{"formula": "In2GaBSb4", "sg": "R3m", "xc": "DFT (PBE)", "ΔHf [eV per atom]": 0.19}
{"formula": "purple gold (AuAl₂)", "xc": "BLYP", "min. optical phonon freq. at Γ (imag. as negative) [cm-1]": 197.4}
{"formula": "Zn₃S₂Te", "sg": "I4̄m2, no. 119", "xc": "DFT (PBE)", "remark": "without LO-TO splitting", "top zone-centre optical mode [cm-1]": 290}
{"formula": "HfVSi4", "sg": "Amm2", "xc": "PET-OMAD-S (machine-learned potential)", "min. optical phonon freq. at Γ (imag. as negative) [cm-1]": 140.8}
{"formula": "Ag-Ni-Al compound AgNi₂Al", "sg": "P3m1, no. 156", "case": "-1.2% biaxial strain in the (10-10) plane", "xc": "MACE-MPA-0 (machine-learned potential)", "energy relative to the unstrained structure [meV atom⁻¹]": 2.554, "average in-plane normal stress (+ tensile, − compressive) [GPa]": -2.537}
{"formula": "ordered TlTe₀.₁₂₅S₀.₃₇₅Se₀.₅", "sg": "P3m1, no. 156", "xc": "MACE-MPA-0+D3(BJ) (machine-learned potential)", "remark": "without LO-TO splitting", "top zone-centre optical mode [cm-1]": 229}
{"formula": "GaAl2N3", "sg": "P-3m1", "case": "+3.6% biaxial strain in the (10-10) plane, other dimensions held", "xc": "GW (G₀W₀@PBEsol)", "theoretical minimum vertical band gap [eV]": 4.540, "measured": "GaAl2N3 (alloy, P63mc): band gap = 4.87 eV (film, optical transmittance and reflectance)"}
{"formula": "HfZrO4", "sg": "Pc", "case": "+2% uniaxial strain along [010]", "xc": "HSE06@PBE", "theoretical minimum vertical band gap [eV]": 6.166}
{"formula": "Li-Rh-Sc compound LiRhSc₂", "sg": "Fm3̄m, no. 225", "xc": "SevenNet-0 (machine-learned potential)", "min. optical phonon freq. at Γ (imag. as negative) [cm-1]": 45.66}
{"formula": "ordered Mg₀.₂₅Cd₀.₅Zn₀.₂₅S", "sg": "P3m1, no. 156", "case": "+2% uniaxial strain along [1-100], other dimensions held", "xc": "DFT (r2SCAN)", "⟨dNN⟩ [Å]": 2.453, "minimum first-shell coordination distance d_min of Zn [Å]": 2.341, "maximum distance from Zn to its first-shell neighbors [Å]": 2.462}
{"formula": "RbLaSn₂O₆ (rubidium lanthanum tin oxide)", "sg": "P4/mmm, no. 123", "case": "-0.75% biaxial strain in the (100) plane", "xc": "MACE-MPA-0 (machine-learned potential)", "energy relative to the unstrained structure [meV atom⁻¹]": 1.527, "average in-plane normal stress (+ tensile, − compressive) [GPa]": -2.374}
{"formula": "B2 CoAl", "xc": "DFT (PBE)", "mass per unit volume [g/cc]": 6.153, "⟨dNN⟩ [Å]": 2.469, "unit cell dimension a [Å]": 2.852, "Co-site bond length averaged over the 12 nearest neighbours [Å]": 2.597, "measured": "density = 6.14 g/cm³ (B2, from lattice parameters), a = 2.86 Å"}
{"formula": "A-type Lu2O3", "sg": "P-3m1", "xc": "DFT (PBEsol)", "min. optical phonon freq. at Γ (imag. as negative) [cm-1]": 101.6, "mean electronic dielectric constant ε∞": 4.634, "isotropically averaged refractive index n(λ → ∞)": 2.153, "birefringence (ne − no)": -0.036, "measured": "Lu2O3 (Ia-3): electronic permittivity = 4, refractive index = 1.9349 (at 589 nm)"}
{"formula": "Zr-Co-Al compound Zr₃Co₂Al", "sg": "Fd3̄m, no. 227", "xc": "DFT (PBE)", "magnetic moment per atom [μ_B/atom]": 0.00}
{"formula": "Au₄NF", "sg": "P4̄3m, no. 215", "case": "at 10 GPa", "xc": "PW91", "V/N [Å³ per atom]": 17.5}
{"formula": "Na2CuNbO4", "sg": "P-6m2", "xc": "DFT (PBEsol)", "ΔHf [eV per atom]": -1.65}